First-principles data

- SrCa2BiN3 [C2/m]: HSE06 formation energy -0.65 eV/atom
- spinel CuV2S4: GGA-PBEsol formation energy -0.83 eV/atom
- YNbO3 [Pma2]: r²SCAN formation energy -3.31 eV/atom
- ScIr2 [P63/mmc]: r²SCAN volume 16.6 Å³/atom; vs measured: ScIr2 (Fd-3m): volume 16.53 Å³/atom (diffraction)
- Th2NiC [Cmcm], (150) surface, no spin: r²SCAN surface energy 1.39 J/m2
- BaAgCuTiSe4 [I-4]: r²SCAN net magnetic moment 0.00 μB/atom
- Ba2SrFeN3 [R-3]: r²SCAN density 5.11 g/cm³, energy above competing phases 12 meV/atom, cohesive energy 4.31 eV/atom
- TiAg7(100) surface [Fm-3m]: r²SCAN surface energy 1.04 J/m2
- Sc2Be2C2S [R-3m]: r²SCAN density 3.37 g/cm³, energy above competing phases 33 meV/atom, cohesive energy 5.81 eV/atom
- La2FeTiSiN3 [P21/m]: r²SCAN density 5.93 g/cm³, energy above competing phases 48 meV/atom, cohesive energy 5.87 eV/atom, states at Fermi level 0.20 per eV per atom
- Sr2Nb2O5 [I4/mmm]: r²SCAN largest atomic moment 0.26 μB, magnetisation 0.00 T, size of the spin polarisation at Fermi level 0.00 %, lead of parallel spins over the best other order -4.7 meV per magnetic atom
- Sc3Hf4N8 [C2/m]: r²SCAN formation energy -1.96 eV/atom
- Ba2Sn2Te [R-3m]: the RPA on formation and cohesion (on r²SCAN's orbitals) (remark: from white Sn) formation energy by the RPA -1.25 eV per atom
- senarmontite (Sb2O3): r²SCAN volume 18.0 Å³/atom; vs measured: volume 17.34 Å³/atom (diffraction)
- BaFe3AsO7 [R-3m], transition: Néel: HSE06 fit to orders Curie-Weiss temperature by the fit to orders in HSE06 -1122 K
- Sr2HfO3 [Immm]: r²SCAN shear modulus 63 GPa, Young's modulus 156 GPa